We ran DFT (r2SCAN) on Sn2Se3S (#42) and found that its volume per atom is 25.1 Å^3/atom. When InAlSi2 (#123) is calculated with hybrid DFT (HSE06) (remark: doubtful: it relaxed to a cell whose proportions differ from the given one's by over 8%), the volume per atom is 18.9 Å^3/atom. When CaGe3S4 (Pm) (-2.4% biaxial strain in the (010) plane) is calculated with DFT (LDA) (remark: doubtful: the cells may differ in a second way, such as a distortion that only some of them made, so their differences needn't come from the stated change), the volume per atom is 18.9 Å^3/atom. We ran DFT (LDA) on Zn5STe4 (#160) and found that its volume per atom is 25.6 Å^3/atom. When high-temperature hexagonal barium aluminum oxide is calculated with PET-OMAD-S (machine-learned potential), the volume per atom is 14.8 Å^3/atom. Experiment gives it a volume of 14.82 Å³/atom (diffraction). When Ba10CaLa (#139) (biaxial ε∥ = +1%, (100) plane) is calculated with hybrid DFT (HSE06), the volume per atom is 63.3 Å^3/atom. We ran DFT-PBEsol on SrCdH2O2F2 (Pm) and found that its volume per atom is 12.7 Å^3/atom. When Cu3O (#162) is calculated with optB88-vdW, the volume per atom is 11.1 Å^3/atom. We ran DFT-PBEsol on LiYSSe (R3m) and found that its volume per atom is 20.9 Å^3/atom. When Na2LiInI4 (I4/mmm) is calculated with PET-OMat-S (machine-learned potential), the volume per atom is 35.9 Å^3/atom. When WCoPt (#44) (uniaxial [010] strain of -2%) is calculated with PET-OMat-S (machine-learned potential), the volume per atom is 13.9 Å^3/atom. We ran PET-OMAD-S (machine-learned potential) on NaAuSe2 (#12) and found that its volume per atom is 25.6 Å^3/atom. When NaAuSe2 (P21/c) is measured, the volume is 23.74 Å³/atom (diffraction). We ran DFT (r2SCAN) on CuTaO3 (R-3) and found that its volume per atom is 11.6 Å^3/atom. We ran PET-OMAD-S (machine-learned potential) on Cs2Na2Mg4SbAs3 (I4mm) (-1.2% biaxial strain in the (001) plane) and found that its volume per atom is 29.5 Å^3/atom. When MgCdZnO3 (#164) (uniaxial [0001] strain of -3%) is calculated with r2SCAN-L, the volume per atom is 10.6 Å^3/atom. When calcium magnesium dioxide (CaMgO2) (#59) (biaxial ε∥ = +0.8%, (001) plane) is calculated with PET-MAD-S 1.6 (machine-learned potential), the volume per atom is 11.7 Å^3/atom. We ran DFT (r2SCAN) on Zr2Sb (#139) and found that its volume per atom is 22.7 Å^3/atom. We ran DFT-PBEsol on Ca2AuN (#166) and found that its volume per atom is 19.6 Å^3/atom. In experiments on Ca2AuN (Cmcm), the volume is 19.89 Å³/atom (diffraction). We ran DFT-PBEsol on Ir3S8 (R-3) and found that its volume per atom is 16.2 Å^3/atom. When B20 RuGe (uniaxial [110] strain of +0.5%) is calculated with DFT-PBEsol, the volume per atom is 14.1 Å^3/atom. When LuScS2O6ClF (Pm) is calculated with DFT-PBEsol, the volume per atom is 16.2 Å^3/atom. We ran DFT (LDA) on GaAlNAs (#115) and found that its volume per atom is 15.6 Å^3/atom. When LuScZnIn (#139) is calculated with PET-MAD-S 1.6 (machine-learned potential), the volume per atom is 21.5 Å^3/atom. When Sn7Ge4Si (#156) is calculated with DFT (r2SCAN), the volume per atom is 29.7 Å^3/atom.